First-principles data

As measured, SeO2 (P42/mbc) has a = 8.335, c = 5.06 Å (173 K, diffraction). According to HSEsol, SeO2 [P42/mbc] has a lattice constant a of 8.316 Å and a cell length c of 5.003 Å.

At the r2SCANh level, calcite-type ferric borate [R-3c] shows a theoretical minimum direct band gap of 3.13 eV.

At the DFT (PBE) level, TbB4 [P4/mbm] shows a polycrystalline shear modulus G of 145 GPa, an effective isotropic Young modulus Y of 342 GPa, an isotropic transverse contraction ratio of 0.184, a C11 of 445 GPa, a C12 of 78.8 GPa and a C13 of 36.1 GPa.

According to DFT (PBEsol), half-Heusler MnIrSn (remark: in its own antiferromagnetic order) has a total magnetic moment per atom of 0.00 μB per atom.

According to r2SCAN0, EuMnO3 [Pnma] has a theoretical energy band gap of 3.10 eV.

In the lab, TiS2 (P-3m1) shows a = 3.408, c = 5.701 Å (CdI2 type). According to RPBE, 1T-titanium(IV) sulfide [P-3m1] (remark: it relaxed far from the starting structure) has a lattice constant a of 3.458 Å and a cell length c of 7.702 Å.

As measured, AlAs (F-43m) has a zone-centre TO phonon of 362 cm⁻¹ (zincblende, 298 K). At the DFT-LDA level, zinc-blende aluminium arsenide [F-43m] shows a zone-center TO phonon frequency of 358 1/cm.

According to RPBE, tetragonal magnesium difluoride (remark: the highest polar mode's) has a zone-center TO phonon frequency of 403 1/cm.

According to PBE0, Cs2W3O9(TeO3) [P63] has a static dielectric constant ε0 of 20.5.

When LiInTe2 (I-42d) is measured, the band gap is 1.46 eV (chalcopyrite). According to CAM-B3LYP, chalcopyrite LiInTe2 [I-42d] (on the r2SCAN+rVV10 structure) has a theoretical energy band gap of 4.73 eV.

In the lab, BaGe2 (I41/amd) shows a volume of 27.93 Å³/atom (diffraction). According to DFT (PBE), ThSi2-type barium digermanide [I41/amd] has an atomic volume of 28.7 A^3/atom.

At the LAK level, beta-Bi2Mo2O9 shows a formation energy per atom of -1.95 eV atom⁻¹.